Computed values

crystal & space group & functional & result & observed \\
\hline
KPaSe3 & Pm-3m & HSE06 & calculated least direct gap 1.61 eV & - \\
rubidium manganese bromide & P63/mmc & HSE06 & calculated least direct gap 4.62 eV & - \\
RbFeCl3 & Imm2 & PBE & largest atomic moment 3.43 μB; magnetisation 0.00 T; lead of parallel spins over the best other order -9 meV per magnetic atom & RbFeCl3 (P63/mmc): ordered moment 2 μB (for Fe, 1.6 K, neutron powder diffraction) \\
Na2Ba2OTe2 & I4/mmm & r2SCAN+rVV10 & energy above competing phases 22 meV/atom & - \\
cobalt orthoborate & R3c & r2SCAN+U & density 4.17 g/cm³; energy above competing phases 40 meV/atom & - \\
Zn2SnSeS3 & Cm & HSE06 & volume 23.4 Å³ per atom & - \\
rock salt niobium carbide(100) surface & Fm-3m & r²SCAN & surface energy 1.54 J/m² & NbC (Fm-3m): mean surface energy 2.35 J/m² \\
CaPt2 & P63/mmc & derived from the RPA on formation and cohesion (on PBEsol's orbitals) & formation energy per Ca atom by the RPA -2.58 eV & - \\
TiFe2P2 & I4/mmm & r²SCAN & volume 11.9 Å³ per atom & - \\
lithium metasilicate & C2/m & HSE06 & net magnetic moment 0.00 μB per atom & - \\
UMgRu2 & Fm-3m & PBE & net magnetic moment 0.30 μB per atom & - \\
TlOH & R-3m & rev-vdW-DF2 & volume 17.7 Å³ per atom & - \\
AgCdF4 & P21/c & r²SCAN & calculated least direct gap 1.03 eV & - \\
CaAu & Pm-3m & r²SCAN & formation energy -0.81 eV per atom & - \\
CsKSnI6 & R3 & HSE06 & calculated band gap 1.09 eV & - \\
PbCdOCl2 & P21/c & r²SCAN & density 5.88 g/cm³; energy above competing phases 1 meV/atom; cohesive energy 3.25 eV/atom & - \\